Simulation summary

According to HSE06, Al1 Ga1 In1 Sb3 (Cm, #8) (ε_[001] = +1.5%, uniaxial) has a lattice parameter a of 14.71 angstrom, a b-axis length of 4.420 angstrom, a c of 6.381 angstrom, a crystallographic density Dx of 5.124 g/cc, a ⟨dNN⟩ of 2.693 angstrom and a shortest Sb–neighbor distance in the first coordination shell of 2.663 angstrom.

According to PBEsol, Co4 Cu1 Zr1 (F-43m, #216) (tetrahedral spin order) has a largest local magnetic moment (spin contribution) of 0.253 Bohr magnetons and a ΔE with respect to the parallel-spin start of 60.77 meV per Co atom.

According to HSE06, TiV5Cr2 (I4/mmm) (remark: doubtful: a missing or small moment may come from starting with too little spin, or none) has a near-Fermi-level density of states (DOS, window half-width ≈ 0.2 eV) of 1.086 states/eV per atom.

At the mTASK level, ScIn3AlN5 (Imm2) shows an electron effective mass m* of 0.18 m_0.

At the r2SCAN level, Ag1 Al1 Cu1 Ni1 (Pmmm, #47) (biaxial ε∥ = +1%, (001) plane) shows a longest Ni–neighbour distance in the first coordination sphere of 2.733 angstrom and a strain perpendicular to the (001) plane of -1.129 %.

At the r2SCAN level, Ag1 Au1 Ga8 (C222, #21) shows a ΔEf of 0.02 eV/atom.

According to r2SCAN, Al1 Ga2 N4 Y1 (C2/m, #12) has an electron effective mass m* of 0.38 m_0.

According to r2SCAN, Bi3 O2 S4 Sb1 (Cm, #8) (at a pressure of 1.5 GPa) has a directional harmonic mean hole mass ⟨1/mh*⟩⁻¹ of 2.155 m_0.

According to HSE06, Cd1 Pb4 S3 Se2 (I4/mmm, #139) (ε_[001] = +2.4%, uniaxial) has a V/N of 27.5 Å³/atom.

At the r2SCAN level, Hf2 Ni1 Sb1 Ti4 (Pm, #6) (+1.6% biaxial strain parallel to (100), zero out-of-plane strain) shows a ⟨dNN⟩ of 2.613 angstrom, a shortest Ti–neighbor distance in the first coordination shell of 2.495 angstrom and a longest Ti–neighbour distance in the first coordination sphere of 3.276 angstrom.

According to SOGGA11, Pb8 S5 Se3 (C2/m, #12) (C2/m ordering, 46% unlike pairs) (remark: doubtful: it includes the strain energy of another functional's geometry) has a ΔEf of -0.46 eV/atom.

According to PBEsol, Fe1 Ge1 Ni6 (P4/mmm, #123) (+1.6% [001] uniaxial strain, lateral dimensions fixed) has a ⟨dNN⟩ of 2.479 angstrom, a shortest Ge–neighbor distance in the first coordination shell of 2.485 angstrom and a longest Ge–neighbour distance in the first coordination sphere of 2.522 angstrom.

According to HSE06, Mg2 O8 S1 Te1 (P-4m2, #115) has a theoretical smallest direct gap of 5.193 eV.

According to LDA, Pt2 S6 V1 (R-3, #148) (ferromagnetic (10-11) planes stacked antiferromagnetically) has a largest local magnetic moment (spin contribution) of 1.056 Bohr magnetons.

At the HSE06 level, matlockite-type CaFCl (+2.4% biaxial strain parallel to (001), zero out-of-plane strain) shows a theoretical smallest direct gap of 7.349 eV.

According to r2SCAN, Sc3IrZn2 (I4/mmm) (I4/mmm order with 56% unlike pairs) has a crystallographic density Dx of 7.139 g/cc, a ⟨dNN⟩ of 2.820 angstrom, a lattice parameter a of 4.648 angstrom and a c of 19.72 angstrom.

According to MS-PBEl, Ag2 As1 F5 O1 (Imm2, #44) (biaxial ε∥ = +2%, (001) plane) has a median photon energy of the optical transitions of 9.666 eV, an energy relative to the unstrained structure of 1.668 meV atom⁻¹ and an average of the two in-plane principal stresses (tension taken as positive) of 0.965 GPa.

At the rev-vdW-DF2 level, C2 Ge2 Ta3 Ti1 (P3m1, #156) shows a theoretical bandgap of 0.00 eV.

According to rev-vdW-DF2, Mo2 Nb2 S7 Se1 (P3m1, #156) has a V/N of 18.9 Å³/atom.

According to HSE06, CaY2O4 (Fd-3m) has a theoretical bandgap of 5.81 eV.

According to r2SCAN, Mg1 S1 Se4 Zn4 (R3m, #160) has a lattice parameter a of 4.000 angstrom, a c of 49.19 angstrom, a crystallographic density Dx of 4.633 g/cc, a ⟨dNN⟩ of 2.428 angstrom, a shortest Se–neighbor distance in the first coordination shell of 2.448 angstrom and a longest Se–neighbour distance in the first coordination sphere of 2.573 angstrom.

Experimentally, unstrained Fe2 Mn1 Si1 (Fm-3m) has a volume of 10.92 Å³/atom (diffraction). At the CHGNet 0.3.0 (machine-learned potential) level, Fe2 Mn1 Si1 (Fm-3m, #225) (biaxial ε∥ = +1%, (001) plane) shows a V/N of 10.9 Å³/atom.

At the PBEsol level, MgTi2C (R3m) shows a ΔEf of -0.51 eV/atom.

At the r2SCAN level, Cu3 Ru1 Ti4 (Pmm2, #25) shows a near-Fermi-level density of states (DOS, window half-width ≈ 0.2 eV) of 0.779 states/eV per atom.